Simulation summary

## hexagonal ReB₂ in #194, neutral antisite B on the Re sublattice, 54-atom supercell, Re-rich conditions
DFT-PBEsol results
formation energy E_f: 6.48 eV

## ZrTi3NbN5 in I4mm, S substituting for N (next to 1 Nb and 5 Ti), 20% S
DFT (LDA) results
DOS near EF (about ±0.4 eV): 0.422 states/eV per atom

## Bi₂Sb₄Se₆Te₃, Se-site P (next to 3 Sb) in a sheet, 1 out of 12
DFT-PBE results
vacuum work function: 5.53 eV

## ScHO2 in Cmc21
r2SCAN+D3(BJ) results
calculated direct band gap: 4.989 eV

## MnP-type WP in Pnma
DFT (r2SCAN) results
unit-cell parameter a: 5.739 Å
lattice parameter b: 3.269 Å
c lattice constant: 6.206 Å
ρ: 12.25 g/cm3
mean NN distance: 2.461 Å
shortest interatomic distance d_min: 2.461 Å
measured: a = 5.722, b = 3.243, c = 6.211 Å (MnP-type orthorhombic, 300 K, Pnma setting, powder X-ray diffraction, on the paper's own axes), density 12.365 g/cm³ (X-ray)

## Pt₃SSe₃Te₂ in #156, neutral antisite Se on the Te sublattice (site 2 of 2), supercell of 36 atoms
DFT-PBE results
DOS near EF (about ±0.4 eV): 0.293 states/eV per atom

## diamond cubic Si in #227
DFT-PBEsol results
calculated direct band gap: 2.521 eV
measured: smallest direct gap 3.4 eV (diamond, approximate)

## HfPtGe₂(100) surface in #31, 3.8 Å thick film
DFT-PBE results
VBM depth below vacuum: 4.22 eV

## ZrSeTe in #156, freestanding sheet, 2-layer
PBE+D3(BJ) results
mean NN distance: 2.752 Å
geometric thickness (center to center of the outermost atoms): 9.783 Å
average interlayer spacing: 6.363 Å

## Cd3Al2SnO8 in Cm, neutral O vacancy (site 8 of 8), 28-atom cell, from the pure elements
DFT (r2SCAN) results
remark: doubtful: it includes the strain energy of another functional's geometry
formation energy E_f: 2.37 eV

## WSnS₂Te₂ in #44
DFT-PBEsol results
unit-cell parameter a: 7.019 Å
lattice parameter b: 8.298 Å
c lattice constant: 11.37 Å
ρ: 6.237 g/cm3
mean NN distance: 2.553 Å
shortest interatomic distance d_min: 2.348 Å

## InGaC₃N₆ in #161
DFT-PBEsol results
maximum zone-centre phonon frequency ω_max of the modelled cell: 2227 cm-1
mixing enthalpy with respect to R3̄c Ga₂C₃N₆ and R3̄c In₂C₃N₆: 6.496 meV/atom

## B4 MgSe(101̄0) surface, 7.3 Å thick film
DFT (LDA) results
VBM depth below vacuum: 6.53 eV

## Ag3Cu5O4 in P2/m
DFT-PBE results
remark: doubtful
lattice parameter b: 5.944 Å
c lattice constant: 7.121 Å

## TiP-type ZrAs in P63/mmc, Si substituting for As (site 2 of 2), 1 in 16
DFT-PBE results
DOS near EF (about ±0.4 eV): 0.366 states/eV per atom

## CoSi₂, (110)-oriented slab, ca. 10 Å thick, outermost cobalt exchanged for nickel
DFT-PBEsol results
vacuum work function: 4.80 eV

## In₂AlN₃ in #156, neutral In monovacancy (site 2 of 4), 36-atom simulation cell, with respect to the elemental phases
PBE+D3 results
remark: doubtful: it includes the strain energy of another functional's geometry
formation energy E_f: 6.21 eV

## In5P2As3 in Imm2
hybrid DFT (HSE06) results
calculated largest gap near EF: 0.444 eV
calculated E_LUMO − E_HOMO: 0.444 eV
measured: In5P2As3 (alloy, F-43m): band gap 0.79 eV (film, 77 K, photoluminescence)

## delafossite AgInO₂, O-site P, 1 out of 14
PBE+D3(BJ) results
remark: doubtful: it includes the strain energy of another functional's geometry
substitution energy: 4.35 eV

## ordered CoNiAs₀.₅P₁.₅ in #25
DFT-PBEsol results
DOS near EF (about ±0.4 eV): 0.567 states/eV per atom

## ullmannite (NiSbS)
DFT (r2SCAN) results
unit-cell parameter a: 5.929 Å
measured: a = 5.91 Å (ullmannite, X-ray diffraction)

## CdAl₂HfO₆(112̄0) surface in #164, 6.8 Å thick film
DFT-PBE results
electron affinity: 3.30 eV

## ordered AlAs₀.₂₅Sb₀.₇₅ in #8, neutral antisite Sb on the As sublattice, 32-atom simulation cell, with respect to the elemental phases
PBE+D3 results
remark: doubtful: it includes the strain energy of another functional's geometry
formation energy E_f: 0.66 eV

## SnSSe in #11, freestanding sheet, 2-layer
PBE+D3(BJ) results
VBM depth below vacuum: 6.04 eV

## Ga4AlAs5 in Cm, neutral As vacancy (site 1 of 5), 30-atom cell, from the pure elements
SevenNet-l3i5 (machine-learned potential) results
formation energy E_f: 2.91 eV

## Na₃SbO₃ in #217, O-site P, 1 out of 12
MACE-MPA-0+D3(BJ) (machine-learned potential) results
substitution energy: 5.40 eV

## ordered Y₂Se₀.₅S₀.₅Te₂ in #44
PET-OMat-S (machine-learned potential) results
arithmetic mean of the Voigt and Reuss shear moduli: 15.17 GPa
VRH Young's modulus: 40.92 GPa
maximum zone-centre phonon frequency ω_max of the modelled cell: 324.9 cm-1
mixing enthalpy with respect to P6̄m2 Y₂SeTe₂ and P6̄m2 Y₂STe₂: -1.780 meV/atom
Hill-averaged Poisson ratio: 0.349
polycrystalline longitudinal elastic wave velocity vl: 3.766 km/s

## InAlPAs in R3m, (11-20) surface, 8.1 Å film
DFT (LDA) results
γ_surf: 0.82 J/m^2

## TaC in F-43m, neutral Ta vacancy, 32-atom cell
DFT-PBE results
DOS near EF (about ±0.4 eV): 0.322 states/eV per atom

## hexagonal CdTe(101̄0) surface, 16.2 Å thick film
revPBE results
electron affinity: 4.02 eV
measured: CdTe (F-43m): electron affinity 4.28 eV (p-type)

## TiGe₂O₆ in #5
MACE-MPA-0 (machine-learned potential) results
arithmetic mean of the Voigt and Reuss shear moduli: 19.80 GPa
VRH Young's modulus: 46.78 GPa
maximum zone-centre phonon frequency ω_max of the modelled cell: 862.0 cm-1
mixing enthalpy with respect to P3221 GeO₂ and P3221 TiO₂: -8.201 meV/atom
Hill-averaged Poisson ratio: 0.181
polycrystalline longitudinal elastic wave velocity vl: 3.946 km/s

## ZrNbCN in #160
DFT (LDA) results
DOS near EF (about ±0.4 eV): 0.322 states/eV per atom